PET-MAD-S 1.6 (machine-learned potential) run on Li5Sn7 (space group I4mm) (remark: without LO-TO splitting) finished: highest-frequency Γ mode without LO–TO splitting = 390 1/cm
PET-OMAD-S (machine-learned potential) run on rock-salt SrO (space group Fm-3m) finished: cell volume per atom = 16.8 Å3/atom [observed: volume = 14.99 Å³/atom (diffraction)]
PBEsol run on GaAlB2N4 (space group Amm2) finished: frequency of the lowest Γ-point optical mode (negative values denote imaginary frequencies) = 196.7 1/cm, mean high-frequency relative permittivity = 5.159, direction-averaged n(0) = 2.271
PBE run on GaNbTaO6 (space group P42nm), at 7.5 GPa finished: electronic DOS in a window of about ±0.4 eV centered on the Fermi energy = 0.269 states/eV per atom
PET-OMat-S (machine-learned potential) run on CsRbIn2Cl6 (space group F-43m) finished: cell volume per atom = 34.4 Å3/atom
MACE-MPA-0 (machine-learned potential) run on Ta3VSe10 (space group Cm), +2% biaxial strain in the (001) plane (remark: doubtful: it relaxed to a cell whose proportions differ from the given one's by over 8%) finished: elastic strain energy = 3.074 meV/atom, average in-plane normal stress (+ tensile, − compressive) = 0.786 GPa
PBEsol run on Nb3Mo3AgAl (space group Pmm2), +2.4% uniaxial strain along [010] finished: electronic DOS in a window of about ±0.2 eV centered on the Fermi energy = 1.054 states/eV per atom, elastic strain energy = 7.930 meV/atom, uniaxial stress (tension positive) = 6.590 GPa
PBEsol run on Ga2AlP3 (space group I-4m2), +1% biaxial strain in the (110) plane finished: cell volume per atom = 20.4 Å3/atom
PBEsol run on SnZn2O3 (space group Cm) finished: theoretical density = 5.646 g/cm³, average distance from each atom to its closest neighbor = 1.962 Å, unit-cell parameter a = 19.47 Å, unit-cell edge length b = 3.300 Å, length of lattice vector c = 5.464 Å, β angle of the conventional unit cell = 94.47 deg
GFN1-xTB (tight binding) run on InB3P4 (space group P-43m) finished: cell volume per atom = 15.6 Å3/atom
r2SCAN run on magnesite (MgCO3) (space group R-3c) finished: theoretical density = 3.018 g/cm³, average distance from each atom to its closest neighbor = 1.448 Å, unit-cell parameter a = 4.636 Å, length of lattice vector c = 14.95 Å, ⟨d⟩ from the Mg site to its 6 NNs = 2.100 Å [observed: density = 3.037 g/cm³ (magnesite), a = 4.633, c = 15.016 Å (magnesite)]
PBEsol run on Lu2Ni12P7 (space group P-6), +1.5% biaxial strain in the (0001) plane finished: calculated band-gap energy = 0.00 eV
PET-OMAD-S (machine-learned potential) run on In2Ga2SeTe3 (space group Fmm2) finished: frequency of the lowest Γ-point optical mode (negative values denote imaginary frequencies) = -29.93 1/cm
HSE06@PBE run on Ga2AlAs3 (space group I-4m2) finished: calculated lowest direct bandgap = 1.626 eV
PBE run on NiRu (space group P4/mmm) finished: elastic stiffness constant C33 = 325.0 GPa, elastic stiffness constant C44 = 172.8 GPa, ν_VRH = 0.301, aggregate compressional wave velocity VP = 6.229 km s⁻¹, speed of sound (shear waves, polycrystal) = 3.326 km s⁻¹, Debye temperature from elastic wave velocities = 477.8 K
PBEsol run on ordered Sn0.75Ge0.25O2 (space group C2/m) finished: smallest first-neighbour distance of germanium = 1.919 Å, longest center-to-vertex distance in the Ge coordination polyhedron = 1.943 Å
PBEsol run on PtIn2 (space group Fm-3m), +2% biaxial strain in the (001) plane, other dimensions held finished: electronic DOS in a window of about ±0.2 eV centered on the Fermi energy = 0.398 states/eV per atom, average electron speed at the Fermi level = 10.94 10⁵ m/s, average in-plane normal stress (+ tensile, − compressive) = 4.204 GPa
PBEsol run on anatase HfO2 (space group I41/amd), at 9 GPa finished: cell volume per atom = 13.2 Å3/atom [observed: HfO2 (P21/c) at ambient pressure: volume = 11.53 Å³/atom (diffraction)]
PBEsol run on Cr2Ir3Cu3 (space group P-4m2), at 15 GPa finished: electronic DOS in a window of about ±0.2 eV centered on the Fermi energy = 0.646 states/eV per atom, near-EF spin polarization = 61.08 %, maximum local spin moment = 2.264 Bohr magnetons
r2SCAN run on ordered ZnSe0.5Te0.5 (space group R3m), -3% biaxial strain in the (0001) plane, other dimensions held finished: calculated lowest direct bandgap = 1.019 eV [observed: unstrained ZnSe0.5Te0.5 (alloy, F-43m): band gap = 2.3 eV]
LDA (VWN) run on MnPd (space group Pm-3m) finished: electronic DOS in a window of about ±0.4 eV centered on the Fermi energy = 0.629 states/eV per atom, maximum local spin moment = 3.564 Bohr magnetons [observed: MnPd (P4/mmm): ordered moment = 4.4 μB (for Mn, neutron diffraction)]
PBE run on Sc3SnN (space group Pm-3m) finished: bulk modulus B0 = 107 GPa
r2SCAN run on zinc-blende CdTe (space group F-43m), -0.75% biaxial strain in the (001) plane finished: frequency of the lowest Γ-point optical mode (negative values denote imaginary frequencies) = 137.8 1/cm
PET-OMat-S (machine-learned potential) run on LaLuTa2S8 (space group Cm) (remark: without LO-TO splitting) finished: highest-frequency Γ mode without LO–TO splitting = 449 1/cm
r2SCAN+rVV10 run on CuSnO2 (space group P4mm) finished: cell volume per atom = 15.8 Å3/atom
PBE+SOC run on fluorite cadmium(II) fluoride (space group Fm-3m) finished: calculated band-gap energy = 3.07 eV [observed: band gap = 8.0 eV (approximate value)]
PET-OMat-S (machine-learned potential) run on Cr5FeSe3Te3 (space group P3m1), -0.5% biaxial strain in the (0001) plane finished: elastic strain energy = 0.329 meV/atom, average in-plane normal stress (+ tensile, − compressive) = -0.503 GPa
PBE run on RbLiSr2Cl6 (space group P4/mmm), at 3 GPa finished: conduction-band effective mass = 0.58 m_e
GW (G₀W₀@PBE) run on antifluorite lithia finished: calculated lowest direct bandgap = 7.611 eV
HSE06 run on Ba2TiPbO6 (space group Amm2), -1.5% uniaxial strain along [100] finished: calculated band-gap energy = 1.88 eV
optB88-vdW run on Rb2KAlF6 (space group Fm-3m) finished: conduction-band effective mass = 0.49 m_e
PET-OMAD-S (machine-learned potential) run on Ti5CoSb2 (space group I4/mcm), -3% biaxial strain in the (100) plane finished: elastic strain energy = 20.86 meV/atom, average in-plane normal stress (+ tensile, − compressive) = -7.010 GPa